Formula, Symmetry, Case, Method, Remark, Result, experiment
cubic BN, -, -2.4% uniaxial strain along [001], r2SCAN, -, lowest optical phonon frequency at Γ (imaginary shown as negative) 1053 1/cm; average lattice thermal conductivity at 300 K 903.0 W/m-K; κ_L perpendicular to c at 300 K 911.0 W/m-K; lattice thermal conductivity κ_L along c at 300 K 886.9 W/m-K; average κ_L at 300 K (isotopically pure) 2017 W/m-K, "unstrained BN (cubic, F-43m): thermal conductivity 740 W/(m K) (296 K), thermal conductivity 6 W/(cm K) (polycrystal); unstrained BN (zincblende, F-43m): thermal conductivity 7.6 W/(cm K), or 760 W/(m K) (298 K)"
CaNTl, "P4/nmm, #129", -, MS-B86bl, -, formation enthalpy -0.28 eV per atom, -
MnO₆Sn₂Zn, "R3, #146", -, r2SCAN, -, lowest optical phonon frequency at Γ (imaginary shown as negative) 121.8 1/cm, -
ordered Cd₀.₅Hg₀.₅O, "Pmmn, #59", -, LDA, -, electronic density of states near the Fermi level (within about 0.4 eV) 0.340 states/eV per atom; highest zone-center phonon frequency of the computed cell 395.8 1/cm, -
Cd₃Pd, "Fmmm, #69", -, HSE06, -, computed electronic band gap 0.00 eV, -
C₃NbTa₄V, "P3m1, #156", -, MACE-MPA-0 (machine-learned potential), -, Voigt–Reuss–Hill shear modulus 105.8 GPa; isotropic Young's modulus in the Voigt–Reuss–Hill (VRH) scheme 279.5 GPa; elastic modulus C11 449.4 GPa; elastic modulus C12 160.0 GPa; elastic modulus C13 168.5 GPa; elastic modulus C33 452.9 GPa, -
ordered InP₀.₆As₀.₄, "I4̄m2, #119", -, PET-OMat-S (machine-learned potential), without LO-TO splitting, ω_max(Γ) 305 1/cm, -
zinc blende CuO, -, "+2.4% uniaxial strain along [110], other dimensions held", r2SCAN, without LO-TO splitting, ω_max(Γ) 305 1/cm, "unstrained CuO (monoclinic tenorite, C2/c): highest zone-centre phonon 633.5 cm⁻¹ (powder, in situ Raman)"
ordered MgSn₀.₅Ge₀.₅As₂, "I4̄, #82", -, r2SCAN, -, computed electronic band gap 1.10 eV, -
CuIr₂Ta, "I4/mmm, #139", -1.6% biaxial strain in the (001) plane, r2SCAN, -, out-of-plane strain normal to (001) 2.239 %, -
AlVO4, F-43m, -, r2SCAN-L, -, m_e* 3.59 m₀, -
P₃Sr, "C2/m, #12", -, PBEsol, -, atomic volume 21.6 Å³/atom, -
PtRhRuW, "Pmmm, #47", -, PET-OMAD-S (machine-learned potential), -, Voigt–Reuss–Hill shear modulus 172.9 GPa; isotropic Young's modulus in the Voigt–Reuss–Hill (VRH) scheme 436.2 GPa; ν (Hill average) 0.261; longitudinal wave velocity of the polycrystalline aggregate 5.601 km s⁻¹; polycrystalline shear wave velocity 3.185 km s⁻¹; Debye temperature from elastic constants 435.4 K, -
HfZr2N, C2, +1% uniaxial strain along [100], MACE-MPA-0 (machine-learned potential), -, atomic volume 18.0 Å³/atom, -
AlAsGa₂P₂, "P3̄m1, #164", at 3 GPa, PBEsol, -, atomic volume 16.6 Å³/atom, -
AlN₆Y₅, "Cmmm, #65", -, PET-OMat-S (machine-learned potential), -, formation enthalpy -1.54 eV per atom, -